* KCaVO4 (Pna21): HSE06 calculated least direct gap 5.61 eV, density 2.39 g/cm³, energy above competing phases 32 meV/atom
* Sr$_2$AlVO$_6$ (Fm$\bar{3}$m, No. 225): r2SCAN calculated least direct gap 1.62 eV
* Li$_2$SrCa$_2$Ge$_2$Te$_4$Se$_2$ (R$\bar{3}$m, No. 166): HSE06 calculated least direct gap 2.31 eV, calculated band gap with spin-orbit coupling 1.98 eV
* HgAl2SnP4 (I-4): HSE06 calculated least direct gap 1.88 eV, calculated band gap with spin-orbit coupling 1.84 eV, density 4.56 g/cm³, energy above competing phases 12 meV/atom
* ordered In$_{0.5}$Al$_{0.5}$As (R3m, No. 160): HSE06 calculated least direct gap 1.32 eV, density 4.74 g/cm³, energy above competing phases 27 meV/atom
* In$_5$AlS$_9$ (P6$_3$cm, No. 185): r²SCAN+rVV10 calculated least direct gap 1.21 eV
* Pb$_4$Lu$_2$O$_7$ (P2$_1$, No. 4): HSE06 calculated least direct gap 3.10 eV, calculated band gap with spin-orbit coupling 3.02 eV
* Ga$_3$OCl$_5$ (P$\bar{1}$, No. 2): HSE06 calculated least direct gap 4.92 eV
* Mg5Zn2Se7 (P3m1): HSE06 calculated least direct gap 1.18 eV
* V$_2$O$_5$ (Fdd2, No. 43): HSE06 calculated least direct gap 4.17 eV; vs experiment: V2O5 (Pmmn): smallest direct gap = 2.3 eV (powder, diffuse reflectance)
* Be$_2$(BO$_3$)(OH)·H$_2$O (P1, No. 1): r²SCAN+rVV10 calculated least direct gap 6.29 eV
* Zn$_4$NiS$_5$ (C2, No. 5): HSE06 calculated least direct gap 2.43 eV